Within r2SCAN+rVV10, the (310) surface of Ba3Sn2O5S2 (I213) is found to have a γ_surf of 0.55 J m⁻². Within r2SCAN, the (10-14) surface of SrTiO3 (R-3c) is found to have an ionization potential of 6.51 eV. In experiments on SrTiO3 (cubic perovskite, Pm-3m), the ionisation energy is 7.5 eV ((001) face, photoelectron spectroscopy). Within r2SCAN+rVV10, Cd7ZnTe8 (F-43m) is found to have a density of 5.76 g cm⁻³, an energy above the convex hull of competing phases of 7 meV per atom and a crystal binding energy relative to isolated atoms of 2.45 eV atom⁻¹. Within HSE06, BeGa2GeN4 (I-42m, no. 121) is found to have a calculated band gap Eg of 3.89 eV.